Crystal, expt., Method, Energy of formation [eV/atom]
chalcostibite CuSbS2, "formation enthalpy -127 kJ/mol, or -0.329 eV per atom (at 298 K, by electromotive force measurements)", r²SCAN+rVV10, -0.33